DFT-HSE06 predicts that the (101) surface of Y2Ti2O5S2 (I4/mmm) (3.7 Å film) has an ionization potential (IP) of 6.48 eV.

AM05 predicts that trigonal Bi1 Cd1 Cl6 K1(11$\bar{2}$0) (P312, no. 149) (film 6.9 angstroms in thickness) has an ionization potential (IP) of 7.03 eV.

rMS-RPBEl predicts that the (101) surface of Hg2SiS4 (I-42m) (15.1 Å film) has an ionization potential (IP) of 6.18 eV.

HSE06+D3 predicts that a two-dimensional (2D) nanosheet of monoclinic S4 Sc1 Ta1 (P2/m, no. 10) (2L) has an ionization potential (IP) of 6.63 eV.

DFT-r2SCAN predicts that monoclinic Cd1 O2 Sn1(001) (P2$_1$/m, no. 11) (film 15.3 angstroms in thickness) has an ionization potential (IP) of 5.32 eV.

DFT-PBEsol predicts that P substituting for S (3-fold site) in a sheet of Pd3V2S8 (3.12% P) (remark: doubtful) has an ionization potential (IP) of 5.81 eV.

SCAN+rVV10 predicts that a sheet of Sn2ZrF8 (C2/m) (1 layer) has an ionization potential (IP) of 6.93 eV.

DFT-PBEsol gives monoclinic ordered Mg$_{0.4}$Cd$_{0.6}$S$_{0.2}$Te$_{0.8}$(010) (Cm, no. 8) (film 6.7 angstroms in thickness) an ionization potential (IP) of 5.50 eV.

DFT (LDA) predicts that rhombohedral Cd1 Cs2 K2 P2(11$\bar{2}$0) (R$\bar{3}$m, no. 166) (film 14.4 angstroms in thickness) has an ionization potential (IP) of 2.77 eV.

DFT-r2SCAN predicts that trigonal Ag1 Se2 Y1(11$\bar{2}$0) (P$\bar{3}$m1, no. 164) (film 16.1 angstroms in thickness) has an ionization potential (IP) of 5.38 eV.

MS-B86bl predicts that trigonal Ba1 Cu2 Se2(11$\bar{2}$0) (P$\bar{3}$m1, no. 164) (film 8.3 angstroms in thickness) has an ionization potential (IP) of 3.18 eV.

DFT-r2SCAN gives monoclinic Fe1 S1 Se1(010) (P2$_1$/c, no. 14) (film 11.0 angstroms in thickness) an ionization potential (IP) of 5.13 eV.

HSE06+D3 predicts that a two-dimensional (2D) nanosheet of gamma′-GaSe (3L) has an ionization potential (IP) of 5.86 eV. In the lab, GaSe (P-6m2) shows an ionisation energy of 5.4 eV (ultraviolet photoemission in ultrahigh vacuum).

DFT-HSE06 predicts that trigonal In1 Sn2 Te3(11$\bar{2}$0) (P$\bar{3}$m1, no. 164) (film 8.8 angstroms in thickness) has an ionization potential (IP) of 4.63 eV.

DFT (LDA) predicts that the (010) surface of InAl4As2Sb3 (Cm) (6.4 Å film) has an ionization potential (IP) of 5.20 eV.

mBEEF gives a (010)-oriented film of Ca1 O3 Zr1 (thickness ≈ 10 Å, indices referred to the ordered cell) an ionization potential (IP) of 3.52 eV.

DFT-r2SCAN predicts that trigonal ordered InP$_{0.75}$As$_{0.25}$(11$\bar{2}$0) (P3m1, no. 156) (film 10.5 angstroms in thickness) has an ionization potential (IP) of 5.44 eV.

PBEsol+D3(BJ) gives rhombohedral ordered MgSe$_{0.25}$Te$_{0.75}$(11$\bar{2}$0) (R3m, no. 160) (film 4.5 angstroms in thickness) an ionization potential (IP) of 6.03 eV.

DFT-PBEsol predicts that scheelite-type LiBiF$_4$(101) (film 14.3 angstroms in thickness) has an ionization potential (IP) of 6.85 eV.

DFT-r2SCAN predicts that a (100)-oriented film of Cu1 K1 O2 (thickness ≈ 9 Å) has an ionization potential (IP) of 3.78 eV.

HISS+SOC predicts that the (010) surface of InAl2AsSb2 (Imm2) (12.9 Å film) has an ionization potential (IP) of 5.45 eV.

DFT-r2SCAN gives the (100) surface of TiGeO4 (I-4m2) (5.6 Å film) an ionization potential (IP) of 7.01 eV.

DFT-HSE06 gives tetragonal ordered Mg$_{0.2}$Cd$_{0.4}$Hg$_{0.4}$Se(100) (I$\bar{4}$m2, no. 119) (film 6.5 angstroms in thickness) an ionization potential (IP) of 5.91 eV.

DFT-PBEsol gives monoclinic Ca2 Mo1 O5(100) (C2, no. 5) (film 12.9 angstroms in thickness) an ionization potential (IP) of 5.47 eV.

DFT-HSE06 predicts that a (001)-oriented film of Mg1 Na1 O2 Rb1 (roughly 9 angstroms thick, using the ordered phase's crystallographic axes, outermost rubidium atoms replaced by cesium) has an ionization potential (IP) of 3.86 eV.

PBEsol+D3(BJ) gives orthorhombic ordered CdS$_{0.6}$Se$_{0.4}$(100) (Imm2, no. 44) (film 8.4 angstroms in thickness) an ionization potential (IP) of 5.86 eV.

HSE06+D3 gives a sheet of Sb2SeTe2 (P2/m) (3 layers) an ionization potential (IP) of 5.09 eV.

WC gives the (11-20) surface of KAuCl2 (P63/mmc) (12.4 Å film) an ionization potential (IP) of 5.61 eV.

HSE06@PBE predicts that orthorhombic Al1 In2 Sb3(010) (Imm2, no. 44) (film 20.3 angstroms in thickness) has an ionization potential (IP) of 4.83 eV.

OFR2 predicts that the (11-20) surface of Ga4AlPSb4 (R3m) (8.5 Å film) has an ionization potential (IP) of 4.80 eV.

TASK predicts that a two-dimensional (2D) nanosheet of monoclinic B1 Bi1 Ca1 S4 (C2/m, no. 12) (1 monolayer) has an ionization potential (IP) of 6.40 eV.

rVV10 predicts that a two-dimensional (2D) nanosheet of orthorhombic Al1 Cl1 O1 (Pca2$_1$, no. 29) (2L) has an ionization potential (IP) of 8.11 eV.